formula & symmetry & system & observed & functional & remark & theoretical band gap [eV] \\
\hline
Mg2PtPd & Fm-3m & - & - & r2SCAN & - & 0.00 \\
ScGe2SbTe5 & P3m1 & - & - & HSE06 & - & 0.66 \\
K5PS4Cl2 & Amm2 & in the Ag5PS4Cl2 lattice & - & PBE & - & 2.38 \\
TaLiS2 & P63/mmc & - & - & HSE06 & - & 0.60 \\
Sn2GeSi & P-4m2 & - & - & HSE06+D3(BJ) & doubtful: the step to a band edge, which was taken from another method's bands, may not hold here & 0.59 \\
ZrCl3 & P63/mcm & (11-20)-plane biaxial strain: -2% & - & PBE+D3(BJ) & - & 0.00 \\
ordered In0.625Al0.375N & Cmm2 & in the In5Ga3N8 lattice & - & PBEsol & - & 0.51 \\
TaVSn2S6TeSe & P3m1 & (0001)-plane biaxial strain: +1.6% & - & rVV10 & - & 0.00 \\
AcN & P63mc & +1.5% biaxial strain in the (0001) plane, other dimensions held & - & PBEsol & - & 0.00 \\
Hf2Si3C4Ge & R3m & (0001)-plane biaxial strain: +3% & - & PBE & - & 0.00 \\
ordered BaTe0.25Se0.75 & Pm-3m & - & - & PBEsol & - & 1.65 \\
SnMoS4 & P-6m2 & - & - & HSE06@PBE & - & 0.47 \\
S & Pbam & ε_[001] = +1%, uniaxial & unstrained S (Fddd): band gap 2.5 eV & PBE+D3(BJ) & - & 0.00 \\
ordered Mo0.25W0.75S2 & Imm2 & - & Mo0.25W0.75S2 (alloy, P63/mmc): optical gap 1.9 eV (1 layer, reflectance contrast at room temperature) & r²SCAN+rVV10 & - & 0.94 \\
YSc2AlN4 & P2/m & -1.5% uniaxial strain along [010] & - & r2SCAN & - & 0.68 \\
CSiO4 & P63 & - & - & HSE06@PBE & - & 8.04 \\